Benchmark for NdB3O6 (C2/c)

Volume. Calculations give 9.994 Å³/atom with PBEsol, 10.46 Å³/atom with MACE-MPA-0 (machine-learned potential) and 10.16 Å³/atom with r²SCAN. In the lab it is 10.36 Å³/atom (diffraction) and 10.18 Å³/atom (diffraction).